1. pyrite-type tin dioxide: DFT (PBE) lattice constant a 5.170 Å, density 7.243 g/cm3, mean nearest-neighbor separation 2.111 Å; vs measured: SnO2 (cassiterite, P42/mnm): density = 6.9 g/cm³ (average for mineral)
2. Nb6CN2 in P-3m1, No. 164, (0001)-plane biaxial strain: -3%: r2SCAN meta-GGA lattice constant a 3.036 Å, lattice constant c 15.06 Å, density 8.254 g/cm3, mean nearest-neighbor separation 2.165 Å, shortest center-to-vertex distance in the N coordination polyhedron 2.163 Å, d_max from N to its first coordination shell 2.164 Å
3. ZrMoMn2Ru4 in R-3m, No. 166, (0001)-plane biaxial strain: -1.5%: DFT (PBEsol) lattice constant a 4.267 Å, lattice constant c 21.57 Å, density 10.27 g/cm3, mean nearest-neighbor separation 2.608 Å, shortest center-to-vertex distance in the Mn coordination polyhedron 2.601 Å, d_max from Mn to its first coordination shell 3.060 Å
4. SrSc2NbO6 in R32, No. 155: DFT (PBEsol) lattice constant a 5.630 Å, lattice constant c 13.68 Å, density 4.863 g/cm3, mean nearest-neighbor separation 2.001 Å, shortest center-to-vertex distance in the Sc coordination polyhedron 1.987 Å, d_max from Sc to its first coordination shell 2.224 Å
5. SnPtTe4 in P2/m, -1% biaxial strain in the (010) plane: rev-vdW-DF2 lattice constant a 5.459 Å, b lattice parameter 4.191 Å, lattice constant c 7.224 Å, density 8.280 g/cm3, mean nearest-neighbor separation 2.783 Å, shortest center-to-vertex distance in the Sn coordination polyhedron 2.960 Å
6. ordered WS1.25Te0.75 in P3m1, No. 156, uniaxially strained by +2% along [1-100]: PBE+D3(BJ) lattice constant a 3.319 Å, lattice constant c 25.43 Å, density 8.862 g/cm3, mean nearest-neighbor separation 2.519 Å, shortest center-to-vertex distance in the S coordination polyhedron 2.416 Å, d_max from S to its first coordination shell 2.454 Å
7. silver plumbite in C2/c, No. 15, (001)-plane biaxial strain: -3%: r2SCAN meta-GGA lattice constant a 8.414 Å, b lattice parameter 8.634 Å, lattice constant c 6.059 Å, density 8.796 g/cm3, mean nearest-neighbor separation 2.124 Å, shortest center-to-vertex distance in the Ag coordination polyhedron 2.095 Å; vs measured: Ag2PbO2 (C2/c): b = 8.704 Å (crystal structure refinement, on the paper's own axes)
8. Ni6SnO8 in Cc, No. 9: PBE+U lattice constant a 7.374 Å, b lattice parameter 12.77 Å, lattice constant c 11.75 Å, lattice parameter β (conventional cell) 90.10 °
9. ordered Zr0.25Ti0.75Si2 in C222, No. 21, (001)-plane biaxial strain: +1.5%: DFT (PBE) lattice constant a 8.519 Å, b lattice parameter 8.809 Å, lattice constant c 4.859 Å, density 4.185 g/cm3, mean nearest-neighbor separation 2.584 Å, shortest center-to-vertex distance in the Ti coordination polyhedron 2.575 Å
10. IrAl in P3m1, No. 156: DFT (PBE) lattice constant a 2.863 Å, lattice constant c 16.48 Å, density 12.45 g/cm3, mean nearest-neighbor separation 2.562 Å, shortest center-to-vertex distance in the Ir coordination polyhedron 2.529 Å, d_max from Ir to its first coordination shell 2.863 Å; vs measured: IrAl (Pm-3m): density = 13.709 g/cm³ (X-ray)
11. ordered Hf0.5Zr0.5O2 in Cmmm, No. 65: DFT (PBE) lattice constant a 6.896 Å, b lattice parameter 6.911 Å, lattice constant c 3.245 Å, density 7.166 g/cm3, mean nearest-neighbor separation 2.100 Å, shortest center-to-vertex distance in the Zr coordination polyhedron 2.112 Å
12. beta-tin monosulfide: rev-vdW-DF2 lattice constant a 4.086 Å, b lattice parameter 11.52 Å, lattice constant c 4.101 Å, density 5.189 g/cm3, mean nearest-neighbor separation 2.604 Å, shortest center-to-vertex distance in the S coordination polyhedron 2.604 Å; vs measured: SnS (orthorhombic, Pnma): density = 5.08 g/cm³
13. ordered Si1.5Ge0.5C in I-4m2, No. 119, uniaxially strained by -1.6% along [110]: DFT (PBEsol) lattice constant a 3.244 Å, lattice constant c 14.86 Å, density 3.844 g/cm3, mean nearest-neighbor separation 1.984 Å, shortest center-to-vertex distance in the Ge coordination polyhedron 2.316 Å, d_max from Ge to its first coordination shell 2.316 Å
14. bismuth antimonide in P2/c, No. 13, (001)-plane biaxial strain: -1%: DFT (PBEsol) lattice constant a 4.505 Å, b lattice parameter 8.780 Å, lattice constant c 7.672 Å, density 8.652 g/cm3, mean nearest-neighbor separation 2.961 Å, shortest center-to-vertex distance in the Sb coordination polyhedron 2.925 Å; vs measured: unstrained BiSb (R-3m): density = 8.392 g/cm³ (284.15 K, specific gravity of Bi-Sb alloy)
15. 33R-silicon carbide: DFT (PBEsol) lattice constant a 3.079 Å, lattice constant c 83.09 Å, density 3.221 g/cm3, mean nearest-neighbor separation 1.885 Å, minimum pair distance r_min around Si sites 1.884 Å; vs measured: a = 3.08, c = 83.1 Å (33R); SiC (phase not stated): density = 3.2 g/cm³ (fibre)
16. Tl2ZnFeF7 in Imma: PBE+U lattice constant a 7.789 Å, b lattice parameter 10.89 Å, lattice constant c 8.419 Å
17. Pb7Ge3Sn4 in R3m, at 1.5 GPa: r2SCAN meta-GGA lattice constant a 4.569 Å, lattice constant c 79.96 Å, density 7.386 g/cm3, mean nearest-neighbor separation 2.780 Å, mean distance between the lead site and the 4 closest atoms 2.856 Å
18. Tb2Mn3Ni9As7 in P-6, No. 174: DFT (PBE) lattice constant a 9.467 Å, lattice constant c 3.837 Å
19. Ga4Al4N5P3 in Pm, No. 6, uniaxially strained by -2.25% along [001]: DFT (PBE) lattice constant a 4.853 Å, b lattice parameter 3.436 Å, lattice constant c 13.66 Å, density 4.008 g/cm3, mean nearest-neighbor separation 1.999 Å, shortest center-to-vertex distance in the Ga coordination polyhedron 1.970 Å
20. hcp copper: DFT (PBEsol) lattice constant a 2.524 Å, lattice constant c 4.119 Å, density 9.286 g/cm3, mean nearest-neighbor separation 2.523 Å, shortest center-to-vertex distance in the Cu coordination polyhedron 2.523 Å, d_max from Cu to its first coordination shell 2.524 Å; vs measured: Cu (fcc, Fm-3m): density = 8.95 g/cm³ (293 K)
21. CrMoCN in P3m1, No. 156, (0001)-plane biaxial strain: +1%: DFT (PBEsol) lattice constant a 3.003 Å, lattice constant c 5.630 Å, density 6.570 g/cm3, mean nearest-neighbor separation 1.869 Å, shortest center-to-vertex distance in the Cr coordination polyhedron 1.810 Å, d_max from Cr to its first coordination shell 1.890 Å
22. WMoSi4 in P2, -0.8% biaxial strain in the (001) plane: DFT (PBEsol) lattice constant a 4.546 Å, b lattice parameter 6.537 Å, lattice constant c 7.969 Å, density 8.249 g/cm3, mean nearest-neighbor separation 2.539 Å, shortest center-to-vertex distance in the Si coordination polyhedron 2.529 Å
23. ordered CdS0.5Te0.5 in P-4m2, No. 115: DFT (PBE) lattice constant a 4.446 Å, lattice constant c 6.253 Å, density 5.167 g/cm3, mean nearest-neighbor separation 2.670 Å, shortest center-to-vertex distance in the S coordination polyhedron 2.618 Å, d_max from S to its first coordination shell 2.618 Å
24. Ba4MoCr3O12 in I4/mmm, No. 139: PBE+U lattice constant a 8.065 Å, lattice constant c 8.046 Å